When TiIrCoAl (space group F-43m) (pressurized to 12 GPa) is calculated with r²SCAN, the net spin moment is 0.2 μB/atom.

We ran r²SCAN on MgMnNi4Au2N2 (space group I4/mmm) (-3% (100) biaxial strain) (remark: not the ground state) and found that its net spin moment is 0.4 μB/atom.

When inverse Heusler Fe2CoSi (space group F-43m) (+1.5% biaxial strain in the (001) plane) is calculated with LDA, the net spin moment is 1.2 μB/atom. When unstrained Fe2CoSi (F-43m) is measured, the saturation moment per atom is 1.3 μB (polycrystal, 1.8 K, SQUID magnetometry).

We ran HSE06+D3(BJ) on ZrNb2ReS8 (space group P3m1) (+0.8% (0001) biaxial strain) and found that its net spin moment is 0.1 μB/atom.

When NbMnRuIr (space group F-43m) (+0.5% (111) biaxial strain) is calculated with HSE12s, the net spin moment is 1.2 μB/atom.

When Mn6Se4TeS (space group Cm) is calculated with PBEsol, the net spin moment is 2.4 μB/atom.

We ran r²SCAN on CaFe2O3 (space group Immm) and found that its net spin moment is 1.3 μB/atom.

We ran HSE06 on FePd2Cu (space group P4/mmm) (-1.5% [001] uniaxial strain) (remark: doubtful: the cells may be in different spin or electronic states, so their differences needn't come from the stated change) and found that its net spin moment is 1.0 μB/atom.

When K2MnF2Cl4 (space group I4/mmm) is calculated with r²SCAN+SOC, the net spin moment is 0.3 μB/atom.

When Sr2TiGaN (space group P4/mmm) is calculated with LDA, the net spin moment is 0.2 μB/atom.

We ran PBEsol+SOC on Sr2CrO2Cl2 (space group I4/mmm) (cell parameters taken from Sr2CoO2Cl2) and found that its net spin moment is 0.6 μB/atom.

When PdNi8 (space group I4/mmm) is calculated with PBEsol+SOC, the net spin moment is 0.6 μB/atom.

We ran OFR2 on FePt3 (space group I4/mmm) and found that its net spin moment is 1.0 μB/atom. In the lab, FePt3 (disordered fcc, Fm-3m) shows a saturation moment per atom of 1 μB (disordered by cold working, low temperature).

When V2Zn5Fe (space group C222) (cell parameters taken from V2AlZn5) is calculated with HSE12s, the net spin moment is 1.2 μB/atom.

When Fe3Si (space group Fm-3m) is calculated with PBEsol, the net spin moment is 1.2 μB/atom. In experiments on it, the saturation moment per atom is 1.2 μB (saturation magnetization).

We ran PBEsol on Nb2IrCo3 (space group R-3m) (cell parameters taken from Zr2IrCo3) and found that its net spin moment is 0.3 μB/atom.